According to r²SCAN, wurtzite GaSb has a bulk modulus of 54 GPa. In experiments on GaSb (F-43m), the bulk modulus is 56.5 GPa.
At the GGA-PBEsol level, cubic Ca₃AsSb (space group Pm3̄m, cubic) (+1.2% uniaxial strain along [110]) shows a calculated band gap of 0.37 eV.
At the GGA-PBEsol level, monoclinic MgZn₄CdS₆ (space group C2, monoclinic) shows a mean distance from the S site to its 4 nearest neighbours of 2.378 Å.
According to GGA-PBE, Cs3ZnCl5 (space group I4/mcm) (-3% uniaxial strain along [110]) has a mean electron effective mass of 0.43 electron masses.
At the GGA-PBE level, HfZrO4 (space group P-4m2) (-0.8% biaxial strain in the (001) plane) shows a mean electron effective mass of 0.91 electron masses.
According to GGA-PBE, monoclinic InGa₂AsBi₂ (space group Cm, monoclinic) has a volume of 31.9 Å³ per atom.
According to r²SCAN, orthorhombic Ti₂CdSi (space group Pmmm, orthorhombic) has a volume of 16.4 Å³ per atom.
According to MACE-MPA-0 (machine-learned potential), tetragonal NaCuO (space group P4/mmm, tetragonal) has a bulk modulus of 56 GPa.
At the PET-OMAD-S (machine-learned potential) level, hexagonal SiO₂ (space group P6₄22, hexagonal) (+0.75% uniaxial strain along [1-100]) shows a volume of 13.9 Å³ per atom. Experimentally, unstrained SiO2 (P6222) has a volume of 13.23 Å³/atom (diffraction).
At the GGA-PBE level, NiCuAl2 (space group Cm) shows a volume of 12.9 Å³ per atom.
At the GGA-PBEsol level, orthorhombic RuAgCuIn (space group Pmmm, orthorhombic) shows a density of 10.53 g/cm³, a mean distance to the nearest neighbour of 2.716 Å, a lattice constant a of 3.750 Å, a lattice constant b of 3.930 Å, a lattice constant c of 4.146 Å and a mean distance from the Ru site to its 12 nearest neighbours of 2.789 Å.
According to GFN1-xTB (tight binding), rhombohedral Al₂PAs (space group R3m, rhombohedral) has a shear modulus (Hill average) of 33.58 GPa, a Young's modulus (Hill average) of 86.64 GPa, an elastic constant C11 of 122.0 GPa, an elastic constant C12 of 47.34 GPa, an elastic constant C13 of 38.14 GPa and an elastic constant C33 of 127.7 GPa.